[WC] orthorhombic CrIr5 (No. 65), 120° spiral magnetic order: highest spin magnetic moment among all atomic sites = 0.511 Bohr magnetons
[r2SCAN] monoclinic Pb3ZnSSe3 (No. 8): bulk modulus = 28 GPa
[PBEsol] orthorhombic Ta3NbW2Ru2 (No. 25): E_form = -0.25 eV atom⁻¹
[PBEsol] rhombohedral ScAl3N4 (No. 160), -2.25% biaxial (11-20) strain at constant perpendicular cell length: electron effective mass = 0.92 m_0
[B3PW91] tetragonal Mg2CdZn2S5 (No. 119): calculated Eg^dir = 3.777 eV
[PBEsol] tetragonal CaAg2SnTe4 (No. 121): electron effective mass = 0.11 m_0
[r2SCAN] monoclinic Mo2Ge3 (No. 12): E_form = 0.08 eV atom⁻¹
[r²SCAN+D3(BJ)] Sb3AsS3 (R-3m), -1.5% biaxial strain in the (0001) plane: ε⊥ (normal to the (0001) plane) = 2.228 %
[r2SCAN] hexagonal scandium monoantimonide (No. 194), relaxed from the NiAs structure type: cell volume per atom = 26.0 Å^3/atom; vs measured: ScSb (Fm-3m): volume 24.87 Å³/atom (diffraction)
[PBEsol] Ca2MgHg4Ga3 (P-4m2): average DOS within approximately ±0.2 eV of the Fermi level = 0.392 states/eV per atom, Hill shear modulus = 19.55 GPa, Young's modulus E in the Hill approximation = 52.51 GPa, elastic stiffness coefficient c11 = 74.65 GPa, elastic stiffness coefficient c12 = 39.46 GPa, elastic stiffness coefficient c13 = 47.00 GPa
[r2SCAN] trigonal Al6NP4As (No. 156): bulk modulus = 95 GPa
[r²SCANh] triclinic C12H12N2Te2 (No. 2), ε = +3% along [001], all other strain components zero: calculated electronic band gap = 2.15 eV